Simulation summary

As measured, undoped As2Se3 (P21/c) has a band gap of 1.99 eV (single crystal, 10 K, electroabsorption). With HISS, we obtain for substitutional vanadium on the As site (3-fold site) in monoclinic arsenic selenide (C2/m) (1-in-12 replacement) (remark: doubtful) a computed maximum gap around the Fermi energy of 1.628 eV and a computed ε(lowest unoccupied) − ε(highest occupied) of 1.628 eV. Calculations on monoclinic Bi3ClSb9Se11Te6 (Cm) with HSE06+D3(BJ) yield a computed maximum gap around the Fermi energy of 0.772 eV and a computed ε(lowest unoccupied) − ε(highest occupied) of 0.000 eV. Calculations on a Vac_Zr⁰ center in a sheet of ordered Zr0.5Ti0.5I2 (supercell of 36 atoms) with HISS (remark: doubtful: the cells may be in different spin or electronic states, so their differences needn't come from the stated change) yield a computed maximum gap around the Fermi energy of 1.381 eV. When NiTa2O6 (P42/mnm) is measured, the ordered moment is 1.93 μB (tri-rutile, for Ni, 2 K, neutron powder diffraction). With B3PW91, we obtain for NiTa2O6 (P42/mnm) a computed maximum gap around the Fermi energy of 4.331 eV, a computed ε(lowest unoccupied) − ε(highest occupied) of 4.331 eV and a largest local magnetic moment (spin contribution) of 1.708 μ_B. With HSE06, we obtain for a Si_Sb center in monoclinic BiNa2SbTe4 (P2/m) (1-in-4 replacement) a computed maximum gap around the Fermi energy of 0.547 eV, a computed ε(lowest unoccupied) − ε(highest occupied) of 0.298 eV, a M_tot per cell of 1 μ_B and a largest local magnetic moment (spin contribution) of 0.184 μ_B. With HSEsol, we obtain for orthorhombic AgCrS4Ti (I212121) a computed maximum gap around the Fermi energy of 0.565 eV, a computed ε(lowest unoccupied) − ε(highest occupied) of 0.565 eV and a largest local magnetic moment (spin contribution) of 2.916 μ_B. With HSE06, we obtain for a Be_B center in rhombohedral B2Eu3O6 (R-3c) (1-in-8 replacement) a computed maximum gap around the Fermi energy of 2.299 eV, a computed ε(lowest unoccupied) − ε(highest occupied) of 0.134 eV, a M_tot per cell of 83 μ_B and a largest local magnetic moment (spin contribution) of 6.819 μ_B. With HSE06, we obtain for triclinic Hf3Lu4O12 (P-1) a computed maximum gap around the Fermi energy of 6.178 eV and a computed ε(lowest unoccupied) − ε(highest occupied) of 6.178 eV. With HSE06, we obtain for a K_i⁰ center in trigonal AsKO6Se (P312) (supercell of 27 atoms) a computed maximum gap around the Fermi energy of 4.239 eV and a computed ε(lowest unoccupied) − ε(highest occupied) of 0.000 eV. Calculations on Ga substituting for Pb (site 1 of 2) in Pb2HfSnO6 (R3) (1 in 6) with HSE06 yield a computed maximum gap around the Fermi energy of 1.467 eV, a computed ε(lowest unoccupied) − ε(highest occupied) of 1.467 eV, a M_tot per cell of 1 μ_B and a largest local magnetic moment (spin contribution) of 0.429 μ_B. With optB86b-vdW, we obtain for Pb5CdSe3Te3 (P1) a computed maximum gap around the Fermi energy of 0.593 eV and a computed ε(lowest unoccupied) − ε(highest occupied) of 0.593 eV. Calculations on a Vac_O⁰ center (2-fold site) in monoclinic K2O3SW (C2/m) (supercell of 28 atoms) with DD-r²SCANH yield a computed maximum gap around the Fermi energy of 4.616 eV and a computed ε(lowest unoccupied) − ε(highest occupied) of 4.616 eV. Calculations on tetragonal Ge8RuSi7 (P-4m2) (two solute atoms far from each other) with r²SCAN yield a computed maximum gap around the Fermi energy of 0.243 eV and a computed ε(lowest unoccupied) − ε(highest occupied) of 0.243 eV. With PBEsol, we obtain for monoclinic ordered Y3Sc0.5Ga0.5N4 (P2/m) a computed maximum gap around the Fermi energy of 0.238 eV and a computed ε(lowest unoccupied) − ε(highest occupied) of 0.238 eV. Calculations on a Vac_Se⁰ center (site 6 of 7) in trigonal ordered In0.25Ga0.75Se0.875S0.125 (P3m1) (supercell of 48 atoms) with HISS yield a computed maximum gap around the Fermi energy of 1.044 eV and a computed ε(lowest unoccupied) − ε(highest occupied) of 1.044 eV. Calculations on a P_Se center in triclinic BrCoSe (P-1) (1-in-12 replacement) with r²SCANh yield a computed maximum gap around the Fermi energy of 1.642 eV, a computed ε(lowest unoccupied) − ε(highest occupied) of 1.642 eV, a M_tot per cell of 1 μ_B and a largest local magnetic moment (spin contribution) of 0.582 μ_B. Calculations on a Cu_Mn center in monoclinic MnS4Sc2 (C2/m) (1-in-4 replacement) with HSE06 yield a computed maximum gap around the Fermi energy of 1.256 eV, a computed ε(lowest unoccupied) − ε(highest occupied) of 0.807 eV, a M_tot per cell of 4 μ_B and a largest local magnetic moment (spin contribution) of 4.529 μ_B. Experiment gives ZnGeP2 (I-42d) a band gap of 2.2 eV (chalcopyrite, 298 K). Calculations on chalcopyrite ZGP with HSE06 yield a computed maximum gap around the Fermi energy of 1.900 eV and a computed ε(lowest unoccupied) − ε(highest occupied) of 1.900 eV. With GW (G₀W₀@r²SCAN), we obtain for an In_Sc⁰ center (site 2 of 2) in trigonal ordered Sc0.25In0.25Al0.5N (P3m1) (supercell of 48 atoms) a computed maximum gap around the Fermi energy of 1.937 eV and a computed ε(lowest unoccupied) − ε(highest occupied) of 1.937 eV. With DD-RSH-CAM, we obtain for a Sb_Zn center in monoclinic O8Ti3Zn2 (C2/m) (1-in-4 replacement) a computed maximum gap around the Fermi energy of 2.375 eV, a computed ε(lowest unoccupied) − ε(highest occupied) of 2.375 eV, a M_tot per cell of 1 μ_B and a largest local magnetic moment (spin contribution) of 0.365 μ_B. When CdCu2S4Si (Pmn21) is measured, the band gap is 2.45 eV (wurtz-stannite, 300 K, indirect). With LDA, we obtain for orthorhombic CdCu2S4Si (Pmn21) a computed maximum gap around the Fermi energy of 0.942 eV and a computed ε(lowest unoccupied) − ε(highest occupied) of 0.942 eV. Calculations on a Pb_Al center in monoclinic ordered CuAlS1.5Se0.5 (C2) (1-in-8 replacement) with HSE06 yield a computed maximum gap around the Fermi energy of 1.623 eV and a computed ε(lowest unoccupied) − ε(highest occupied) of 0.000 eV. With r²SCAN+D3(BJ), we obtain for trigonal ordered HfSnS3.5Se0.5 (P3m1) a computed maximum gap around the Fermi energy of 1.079 eV and a computed ε(lowest unoccupied) − ε(highest occupied) of 1.079 eV. Calculations on an In_Ca center (site 3 of 3) in wollastonite-type calcium metagermanate (1-in-6 replacement) with HSE06 yield a computed maximum gap around the Fermi energy of 3.915 eV and a computed ε(lowest unoccupied) − ε(highest occupied) of 0.000 eV.